PBE gives Mg7Y2S10 in C2/m, no. 12 a net magnetization of 0.00 Bohr magnetons per atom.
r²SCAN+rVV10 predicts that ZrB4H16 in P-43m, no. 215 has a volume per atom of 9.1 Å³/atom. When ZrB4H16 (P-43m) is measured, the volume is 9.48 Å³/atom (100 K, diffraction).
PBE gives LiNbIrGa in F-43m a volume per atom of 14.6 Å³/atom.
r²SCAN predicts that Mn2Cu2SiTe5 in C2, no. 5 has a density ρ of 5.36 g/cc and a cohesive energy (E_coh) of 3.31 eV/atom.
r²SCAN predicts that YZrFe4 in F-43m has a density ρ of 7.09 g/cc, an energy relative to the most stable decomposition products of 34 meV/atom, a cohesive energy (E_coh) of 4.82 eV/atom and a density of states at the Fermi level of 0.31 per eV per atom.
r²SCAN+rVV10 gives CrK2S2 in Ibam, no. 72 a net magnetization of 0.00 Bohr magnetons per atom.
PBE gives AlTmF6 in Imma, no. 74 a formation energy from the elements of -3.82 eV/atom.
diffusion Monte Carlo on cohesion (with LDA's fixed nodes) predicts that anti-K2NiF4-type Ca4Sb2O has a DMC atomization energy per atom of 3.96 eV/atom.
r²SCAN gives GaOs2W6Ta in R3m, no. 160 a volume per atom of 15.5 Å³/atom.
PBE predicts that Sn4Pd4Er3 in Immm, no. 71 has a shear modulus G of 33.7 GPa and an elastic modulus (E) of 91 GPa.
r²SCAN predicts that Si2O3Br2 in P-4, no. 81 has a density ρ of 2.17 g/cc, an energy relative to the most stable decomposition products of 42 meV/atom and a cohesive energy (E_coh) of 5.16 eV/atom.
HSE06 gives Mg2HgF6 in R3 a net magnetization of 0.00 Bohr magnetons per atom.
r²SCAN+U gives V7Sc2O10 in P-1, no. 2 (remark: the magnetic order is undecided) a largest local moment of 2.19 Bohr magnetons, a volume magnetization μ_0M of 0.17 T and an E(lowest non-FM order) − E(FM) of -254.9 meV per magnetic atom.
r²SCAN gives C15 ScAl2 in Fd-3m a volume per atom of 18.0 Å³/atom.
r²SCAN gives Y2HgGe2 in P4/mbm a density ρ of 7.75 g/cc, a cohesive energy (E_coh) of 4.07 eV/atom and a density of states at the Fermi level of 0.363 per eV per atom.
r²SCAN predicts that SiHTe in R-3, no. 148 has a volume per atom of 31.4 Å³/atom.